formula  space group  method  result  lab value
OPb  P4̄3m  HSE06 hybrid DFT  calculated minimum vertical gap between the valence and conduction bands 1.84 eV  OPb (P4/nmm): smallest direct gap 2.84 eV (300 K, optical absorption)
Ba₂S₄SeV  C2/m  HSE06 hybrid DFT  calculated minimum vertical gap between the valence and conduction bands 1.68 eV  -
NO₂  R3̄m  r²SCAN+D4  calculated minimum vertical gap between the valence and conduction bands 1.30 eV  -
inverse spinel F₄Li₂Ni  P4₁22  r2SCAN meta-GGA  calculated minimum vertical gap between the valence and conduction bands 3.50 eV  -
N₃VZn₂  Cmc2₁  HSE06 hybrid DFT  calculated minimum vertical gap between the valence and conduction bands 2.53 eV  N3VZn2 (alloy, P63mc): band gap 2.15 eV (film, optical transmittance edge)
half-Heusler PtSnTi  F4̄3m  DFT (PBE)  calculated minimum vertical gap between the valence and conduction bands 1.44 eV  -
LiSc(CO3)2  R-3  HSE06 hybrid DFT  calculated minimum vertical gap between the valence and conduction bands 6.20 eV; theoretical density 2.86 g/cm³; decomposition energy (negative if stable) -48 meV per atom  -
BaLiSb  P4/nmm  HSEsol  calculated minimum vertical gap between the valence and conduction bands 0.65 eV; calculated Eg^SOC 0.37 eV; theoretical density 4.90 g/cm³; decomposition energy (negative if stable) -71 meV per atom  -
PbGa2Te4  I422  HSE06 hybrid DFT  calculated minimum vertical gap between the valence and conduction bands 1.58 eV  -
FeSSe  P2₁/c  HSE06 hybrid DFT  calculated minimum vertical gap between the valence and conduction bands 2.37 eV  -
AuKSe₂  P4/mbm  HSE06 hybrid DFT  calculated minimum vertical gap between the valence and conduction bands 1.90 eV  -
BaLaAuTe3  Cmcm  HSE06 hybrid DFT  calculated minimum vertical gap between the valence and conduction bands 1.69 eV  -
FeS₂Tl  Ima2  HSE06 hybrid DFT  calculated minimum vertical gap between the valence and conduction bands 2.27 eV; theoretical density 5.25 g/cm³  FeS2Tl (raguinite): density 6.33 g/cm³ (from X-ray cell)
KSi2N3  C2/c  HSE06 hybrid DFT  calculated minimum vertical gap between the valence and conduction bands 5.27 eV  -
Al₃MgN₅Si  P1  HSE06 hybrid DFT  calculated minimum vertical gap between the valence and conduction bands 5.69 eV  -
LiPbSc  F4̄3m  HSE06 hybrid DFT  calculated minimum vertical gap between the valence and conduction bands 1.42 eV  -